DFT results

Crystal & Space group & Case & Functional & Remark & Result & experiment \\
\hline
Na3InCl6 & R-3 & Se substituting for Cl, 1 in 18 & PET-OMat-S+D3(BJ) (machine-learned potential) & - & substitution energy E_sub 3.15 eV & - \\
Zn2Ge2AsSb3 & No. 5 & - & r2SCAN meta-GGA & - & atomic volume 26.9 Å³ per atom & - \\
CaNb2Pt2 & No. 69 & - & DFT (PBEsol) & - & atomic volume 20.3 Å³ per atom & - \\
Sc2NiGa(110) surface & No. 123 & film thickness 9.1 Å & DFT-LDA & doubtful: it includes the strain energy of another functional's geometry & γ_surf 1.53 J/m^2 & - \\
CdHg2Zn2Te5 & No. 8 & neutral Te vacancy defect (VTe) (site 4 of 5), 30-site supercell, all Δμ = 0 relative to the elemental phases & HSE06 hybrid DFT & doubtful: it includes the strain energy of another functional's geometry & energy of formation 1.93 eV & - \\
Ta3Nb2Fe & No. 65 & - & DFT (PBEsol) & - & E_f -0.01 eV per atom & - \\
Ta2V3W & No. 166 & neutral Ta on the W site (Ta(W)), cell size N_atoms = 24 & mBEEF & - & electronic density of states near the Fermi level (within about 0.4 eV) 0.886 states/eV per atom & - \\
NbNi2Zn3 & P4/mmm & (101) surface, 10.9 Å film & HSE06 hybrid DFT & - & calculated electronic band gap 0.00 eV & - \\
Ta4Ir5 & No. 139 & Ag replacing Ir (AgIr) (next to 6 Ir and 6 Ta), 1 out of 15 & DFT (PBEsol) & - & electronic density of states near the Fermi level (within about 0.4 eV) 0.681 states/eV per atom & - \\
Co2Hf3Ge4(010) surface & No. 12 & film thickness 7.9 Å & DFT-LDA & - & magnetic moment per atom 0.09 μ_B/atom & - \\
RhPt4Al5(110) surface & No. 83 & film thickness 14.3 Å & HSE06 hybrid DFT & - & work function φ 4.48 eV & - \\
cubic thallium manganese chloride & - & Fe replacing Mn (FeMn), 1 out of 6 & HSE06 hybrid DFT & doubtful & calculated largest gap near EF 3.849 eV & - \\
indium germanate & No. 227 & - & AM05 & - & calculated largest gap near EF 1.365 eV; calculated ε(lowest unoccupied) − ε(highest occupied) 1.365 eV & In2Ge2O7 (C2/m): band gap 4.43 eV \\
CuIn2Se3Cl & P1 & - & HSE06 hybrid DFT & - & calculated largest gap near EF 1.654 eV; calculated ε(lowest unoccupied) − ε(highest occupied) 1.654 eV & - \\
Sc3GeS2(11-20) surface & No. 164 & film thickness 3.7 Å & HSE12+SOC & - & work function φ 3.41 eV & - \\
YMn2Si2 & No. 139 & - & AM05 & - & electronic density of states near the Fermi level (within about 0.4 eV) 0.638 states/eV per atom; spin polarisation near the Fermi level -8.34 %; largest on-site spin moment 1.775 Bohr magnetons & ordered moment 2.4 μB (for Mn, 80 K, neutron powder diffraction) \\